Ag2PbS3 (Cmc2_1, orthorhombic) | MACE-MPA-0 (machine-learned potential) | energy of formation -0.09 eV/atom
Hf4AgHgN2 (P-3m1, trigonal), 2 + 2 superlattice | PET-OMAD-S (machine-learned potential) | shear modulus (Hill average) 64.40 GPa | Young's modulus (Hill average) 168.9 GPa | Poisson's ratio (Hill average) 0.312 | longitudinal speed of sound in a polycrystal 4.137 km/s | transverse speed of sound in a polycrystal 2.163 km/s | elastic Debye temperature 286.9 K
BaPt2Ag2Au (Cccm, orthorhombic) | HSE06 | volume 21.2 Å³/atom
Ta4MoWFe2 (P4/mmm), 1 + 1 superlattice | r²SCAN (remark: doubtful) | energy of formation -0.07 eV/atom
CoSeS (Pmn21) | BEEF-vdW | volume 16.2 Å³/atom
Cu2AlGaTe4 (I-4, tetragonal), 1 + 1 superlattice | HSEsol | computed band gap 1.56 eV; vs observed: Cu2AlGaTe4 (alloy, I-42d): band gap 1.65 eV (film, optical absorption)
Ba2Sr2SeSTe2 (Pm, monoclinic), 2 + 2 superlattice | r²SCAN (remark: doubtful) | mean electron mass 0.41 m_e
Sn2Ge2SeSTe2 (Pm) | rev-vdW-DF2 | hole mass (harmonic mean over directions) 0.225 m_e
HfNi2Si2 (I4/mmm, tetragonal) | PBEsol | density of states within about 0.4 eV of the Fermi level 0.549 states/eV per atom
Cu (P6/mmm, hexagonal) | PBEsol | density of states within about 0.4 eV of the Fermi level 0.307 states/eV per atom
BaSrAu2Si2 (P-6m2, hexagonal), 1 + 1 superlattice | r²SCAN+D3(BJ) (remark: doubtful: it includes the strain energy of another functional's geometry) | energy of formation -0.67 eV/atom
LiMgIr4Sn4 (P2_1/m, monoclinic), 2 + 2 superlattice | r²SCAN | energy of formation -0.35 eV/atom